NaC6O3N3H15Br (P31c): theory against experiment

### Volume
| source | value | notes |
|---|---|---|
| r2SCAN+rVV10 | 8.31 Å³/atom | calculated |
| HSE06+D3 | 8.39 Å³/atom | calculated |
| measured | 8.61 Å³/atom | 153 K, diffraction |